Calculated properties

Task: estimate the GGA-PBEsol result for Fe4CoPt5 in P4/mmm, no. 123 (-1.5% strain applied along the [100] axis).
Answer: density of states within about 0.2 eV of the Fermi energy 0.726 states/eV per atom, electron spin polarization in an energy window around EF -40.83 %, largest atomic spin magnetic moment 2.862 μ_B and uniaxial normal stress (compression negative) -6.362 GPa

Q: What does TPSS give for NbMo2S3Se3 in P3m1, no. 156 (under biaxial strain of +2.25% in the (0001) plane)?
A: The density of states within about 0.2 eV of the Fermi energy is 0.298 states/eV per atom.

Q: What does GGA-PBEsol give for TiVFe2 in P4/mmm, no. 123 (under biaxial strain of +2% in the (001) plane)?
A: The density of states within about 0.2 eV of the Fermi energy is 0.954 states/eV per atom, the mean Fermi velocity ⟨vF⟩ is 2.507 10⁵ m/s, the electron spin polarization in an energy window around EF is 57.70 %, the largest atomic spin magnetic moment is 0.558 μ_B and the average of the two in-plane principal stresses (tension taken as positive) is 6.415 GPa.

Task: estimate the SCAN result for TiTaCV in R3m, no. 160.
Answer: density of states within about 0.2 eV of the Fermi energy 0.926 states/eV per atom and mean Fermi velocity ⟨vF⟩ 2.873 10⁵ m/s

Task: estimate the GGA-PBEsol result for BaFe2P2I2 in Immm, no. 71 (remark: doubtful: the cells may differ in a second way, such as a distortion that only some of them made, so their differences needn't come from the stated change).
Answer: density of states within about 0.2 eV of the Fermi energy 0.369 states/eV per atom, electron spin polarization in an energy window around EF 0.25 % and largest atomic spin magnetic moment 1.219 μ_B

Task: estimate the GFN1-xTB (tight binding) result for GaB3N2As2 in R3m, no. 160.
Answer: density of states within about 0.2 eV of the Fermi energy 0.045 states/eV per atom

Experiment gives CoPt (P4/mmm) an ordered moment of 1.7 μB (for Co, on a powder).
Q: What does AM05 give for CoPt in Pm-3m?
A: The density of states within about 0.2 eV of the Fermi energy is 1.748 states/eV per atom, the electron spin polarization in an energy window around EF is -82.06 % and the largest atomic spin magnetic moment is 1.882 μ_B.

Task: estimate the r²SCAN result for PtNiCu2Al4 in Pmmm, no. 47 (under biaxial strain of -1% in the (001) plane).
Answer: density of states within about 0.2 eV of the Fermi energy 0.233 states/eV per atom, E_strained − E_unstrained 1.043 meV per atom and average of the two in-plane principal stresses (tension taken as positive) -1.168 GPa